Computed values

compound; space group; case; measured; theory; remark; result
zinc-blende gallium antimonide; -; uniaxially strained by +3% along [111]; unstrained GaSb (cubic, F-43m): band gap = 0.72 eV (300 K); rev-vdW-DF2; -; calculated band gap Eg 0.0 eV
TaNbAs2; R-3m; -; -; PET-OMAD-S (machine-learned potential); -; atomic volume 18 Å³/atom
NiSb; Fm-3m; -; -; PBE; -; "density of electronic states g(E) within roughly 0.2 eV on either side of the Fermi level 0.659 states/eV per atom; avg. Fermi velocity vF 8.603 10⁵ m/s; energy per atom referenced to the P63/mmc structure 269.9 meV atom⁻¹"
Fe4Co8Ga3Si; R-3m; -; -; PBE; -; total magnetic moment per atom 1.3 μB per atom
RuNi3Ge3Si; Pm; (001)-plane biaxial strain: +2.4%, cell clamped out of plane; -; PBEsol; -; "density of electronic states g(E) within roughly 0.2 eV on either side of the Fermi level 0.323 states/eV per atom; energy difference ΔE with respect to the unstrained lattice 17.40 meV atom⁻¹; mean in-plane stress σ∥ (positive = tensile) 8.561 GPa"
Hf4Se3S5; Cm; Cm configuration, 50% heteroatomic pairs; -; rev-vdW-DF2; doubtful: it includes the strain energy of another functional's geometry; energy measured from that of the Cm ordering with an unlike-pair fraction of 58% 0.038 meV atom⁻¹
3R-tungsten disulfide; R3m; -; volume = 17.74 Å³/atom (diffraction); GFN1-xTB (tight binding); -; atomic volume 17 Å³/atom
Hf2TiS6; -; two-dimensional crystal, at the lattice parameters of Hf2ZrS6; -; PBEsol; -; CBM depth below vacuum 5.6 eV
Hf2P3I3; Pm; +1.6% biaxial strain in the (001) plane, other dimensions held; -; PBE; -; density of electronic states g(E) within roughly 0.2 eV on either side of the Fermi level 0.191 states/eV per atom
Hf2AlTiC4; Pmmm; uniaxially strained by +0.5% along [100]; -; LDA; -; atomic volume 11 Å³/atom
indium; P63/mmc; -; -; WC; -; softest optical mode frequency at q = 0 (negative if unstable) 14.74 1/cm
TiMoTe4; P-6m2; -; -; LDA (VWN); -; density of electronic states g(E) within roughly 0.2 eV on either side of the Fermi level 0.367 states/eV per atom
Mo2VN3; Pmn21; -; -; PET-OMat-S (machine-learned potential); without LO-TO splitting; highest optical phonon frequency at Γ 648 1/cm
SnSi2C3; I-4m2; -; -; SCAN; -; hole conductivity effective mass (directional harmonic mean) 0.427 m_0
ZnCdIn4Se8; C2; -1% uniaxial strain along [001]; -; LDA; -; electron band mass 0.10 m_0
trigonal K3NaSe2O8; -; -; -; LDA; -; electron band mass 0.54 m_0